DFT results

CaInAs in P-62m by revPBE => theoretical band gap 0.00 eV
alpha-Si3N4 in P31c, +2.4% biaxial strain in the (0001) plane, other dimensions held by PBE0@PBE => theoretical band gap 6.51 eV; vs experiment: unstrained Si3N4 (P31c): optical gap = 5.6 eV (powder, diffuse reflectance edge)
CeMo2CSi2 in P4/mmm, +0.5% biaxial strain in the (110) plane by r2SCAN => theoretical band gap 0.00 eV; vs experiment: unstrained CeMo2CSi2 (P4/mmm): band gap = 0 eV (a metal, no gap)
cotunnite (PbCl2), +2.25% biaxial strain in the (010) plane, other dimensions held by PBE => theoretical band gap 3.67 eV; vs experiment: unstrained PbCl2 (orthorhombic, Pnma): band gap = 4.88 eV (298 K)
HfTiTaN3 in P3m1 by LDA => theoretical band gap 0.00 eV
YScBN3 in P3m1 by WC (remark: doubtful: the gap is so narrow that the bands may be crossed or inverted) => theoretical band gap 0.07 eV
FeNbSe4 in P-6m2, -2.4% biaxial strain in the (0001) plane by LDA => theoretical band gap 0.00 eV
As2Se3, sheet by PBEsol => theoretical band gap 1.33 eV
BiSbSeTe2, sheet, +3% uniaxial strain in its plane, at right angles to a shortest lattice vector by PW91 => theoretical band gap 0.53 eV
AlBNSb in P3m1, at 5 GPa by r2SCAN+D3(BJ) => theoretical band gap 0.00 eV
In3GaBi4 in Pmm2 by PBEsol => theoretical band gap 0.00 eV
Cu2AgZn in Fm-3m by RPBE => theoretical band gap 0.00 eV
Sn3Ge3As8 in R3 by HSE06 (remark: doubtful: the step to a band edge, which was taken from another method's bands, may not hold here) => theoretical band gap 0.34 eV
NbO2 in C2/m, +0.75% biaxial strain in the (001) plane by WC => theoretical band gap 0.00 eV; vs experiment: unstrained NbO2 (I41/a): band gap = 0.88 eV
SnSi5Ge6 in Cm by HSE06@PBE => theoretical band gap 0.85 eV
RuPb2TaO6 in Fm-3m by PBEsol => theoretical band gap 0.00 eV
InGa2N3 in P63mc by HSE06 => theoretical band gap 1.56 eV
Ga3Al2AsSb4 in Cm, -2% biaxial strain in the (001) plane by PBEsol => theoretical band gap 0.45 eV
YScSi2O7 in C2, C2 order with 100% unlike pairs by HSE03 => theoretical band gap 6.44 eV
Sn2Ge2Se3Te in P4/mmm, at 2 GPa by PBEsol => theoretical band gap 0.00 eV
CuAu-I ordered InGaAs2 by HSE06 => theoretical band gap 0.67 eV; vs experiment: Ga0.5In0.5As (alloy, F-43m): band gap = 0.75 eV
HfZrN2 in P3m1, at 12 GPa by LDA => theoretical band gap 0.00 eV
ReCoP in Pnma, +3.38% shear strain between [010] and [100] by PBEsol => theoretical band gap 0.00 eV
AgCuGa2Se4 in I-4 by HSE06 => theoretical band gap 1.25 eV
BiSb3Se4Te2, sheet, +0.8% biaxial strain in its plane by HSE06@PBE => theoretical band gap 1.22 eV
HfSi3C4 in P3m1 by r2SCAN+rVV10 => theoretical band gap 1.09 eV
Al2SeS in P-6m2, -3.6% biaxial strain in the (0001) plane by r2SCAN+D3(BJ) => theoretical band gap 1.82 eV
SnSi3C4 in P3m1 by GW (G0W0 from PBE) => theoretical band gap 1.77 eV
CsHgF3 in Pm-3m, on the lattice of CsPbF3 by PBEsol => theoretical band gap 0.51 eV
Zn3SeTe2 in I-4m2, I-4m2 order by AM05 => theoretical band gap 1.13 eV
GeSi2 in P-3m1 by HSE06@PBE => theoretical band gap 1.11 eV
Ta2WMoP4 in Pmm2 by SCAN => theoretical band gap 0.00 eV